According to HSE06, an As-on-Mg substitution (As(Mg)) (6-fold site) in ordered inverse spinel Mg2O4Ti (1 in every 8 substituted) has a lattice constant a of 6.008 Å, a lattice constant c of 8.526 Å, a mean distance from the doped site to its 6 nearest neighbours of 2.162 Å and a change in volume per atom of 2.960 %.
At the r2SCAN level, Ag3Al4Zn4 (P-1, no. 2) shows a lattice constant a of 4.970 Å, a lattice constant b of 6.243 Å and a lattice constant c of 6.362 Å.
Experiment gives RbNa2AuO2 (Pnnm) a = 5.59, b = 9.928, c = 4.086 Å (diffraction, on the paper's own axes). According to HSE06, RbNa2AuO2 (Pnnm) has a lattice constant a of 5.627 Å, a lattice constant b of 10.12 Å, a lattice constant c of 4.038 Å, a density of 5.204 g/cm³, a mean distance to the nearest neighbour of 2.255 Å and a shortest distance between two atoms of 2.003 Å.
According to r2SCAN, As2MgZr2 (P4/mbm, no. 127) has a lattice constant a of 7.344 Å and a lattice constant c of 3.606 Å.
According to PBEsol, Ba3NaNb2O9 (P-3m1, no. 164) has a lattice constant a of 5.851 Å and a lattice constant c of 7.261 Å.
According to HSE06, ordered In0.6Al0.4P (C2, no. 5) has a lattice constant a of 12.76 Å, a lattice constant b of 5.723 Å, a lattice constant c of 9.027 Å and a β of the conventional cell of 134.9 °.
At the r2SCAN level, a Sc-on-Hf substitution (Sc(Hf)) (site 2 of 2) in C7Hf3Ta4 (P-1, no. 2) (1 in every 6 substituted) shows a lattice constant a of 3.199 Å, a lattice constant b of 5.558 Å, a lattice constant c of 9.596 Å, a mean distance from the doped site to its 6 nearest neighbours of 2.309 Å and a change in volume per atom of -0.114 %.
At the r2SCAN level, ZrSnS4 (Imma) shows a lattice constant a of 7.341 Å, a lattice constant b of 7.382 Å, a lattice constant c of 10.59 Å, a density of 3.915 g/cm³, a mean distance to the nearest neighbour of 2.563 Å and a mean distance from Zr to its 6 nearest neighbours of 2.585 Å.